DFT results

TiIrSi2, (100) film, about 8 Å thick (on the ordered crystal's own axes) by PBE → work function 4.7 eV
rhombohedral MgZnO₂(11-20) surface (R3m), 6.4-Å-thick slab by AM05 → calculated smallest direct gap 2.228 eV [measured: MgZnO2 (alloy, P63mc): band gap = 4.5 eV (film)]
trigonal GeBrI (P3m1), two-dimensional (2D) nanosheet, 2-layer by LDA+SOC (remark: doubtful) → ionization potential 5.7 eV
α-quartz BeF₂ (P3₁21), substitutional lithium on the beryllium site (LiBe), x_Li = 11.1% by PBE → net spin moment of the cell 1 μB, largest spin moment on one atom 0.204 μB
cubic LiCuTi₄S₈ (F-43m) by PBEsol (remark: doubtful) → density of states within about 0.4 eV of the Fermi level 0.468 states/eV per atom
tetragonal SrCu₂O₂ (I4₁/amd) by PBEsol → lattice constant a 5.419 Å, lattice constant c 9.779 Å [measured: a = 5.48 Å (single crystal, X-ray diffraction)]
FeCoTe2 (P-4m2), sheet, 2 layers by LDA (remark: doubtful) → cleavage energy 0.5 J/m²
CdI2-type MgI₂ (P-3m1), two-dimensional (2D) nanosheet, 2-layer by PBE+D3(BJ) → ionization potential 6.3 eV
monoclinic Hf₃SnSe₂S₆ (C2/m), two-dimensional (2D) nanosheet, 2-layer by PBE+D3(BJ) → work function 6.2 eV
monoclinic Si₇CGe₆ (Cm) by LDA → formation energy 0.1 eV per atom
orthorhombic Ti₄CN₃ (Cmmm), neutral vacancy on the nitrogen sublattice (VN) (site 1 of 2), 32-atom supercell by r2SCAN → density of states within about 0.4 eV of the Fermi level 0.352 states/eV per atom
hP12-WB2 (P63/mmc), Cl substituting for B (site 3 of 3), 12.5% Cl by PW91 → density of states within about 0.4 eV of the Fermi level 0.368 states/eV per atom
hexagonal BN (P-6m2) by r2SCAN+rVV10 → volume 9 Å³ per atom [measured: BN (F-43m): volume = 5.91 Å³/atom (diffraction)]
W3Ge2Si4 (Fmm2), (010) surface, 20.6 Å film by PBEsol → mean distance to the nearest neighbour 2.571 Å, distance between the film's outermost nuclei 18.74 Å, shortest distance between two atoms 2.470 Å
Sn3Si (P-4m2) by r2SCAN → calculated gap between filled and empty levels 0.000 eV
triclinic HfTiSi₄ (P-1), substitutional niobium on the hafnium site (NbHf), sublattice concentration 1/6 by r2SCAN → density of states within about 0.4 eV of the Fermi level 0.277 states/eV per atom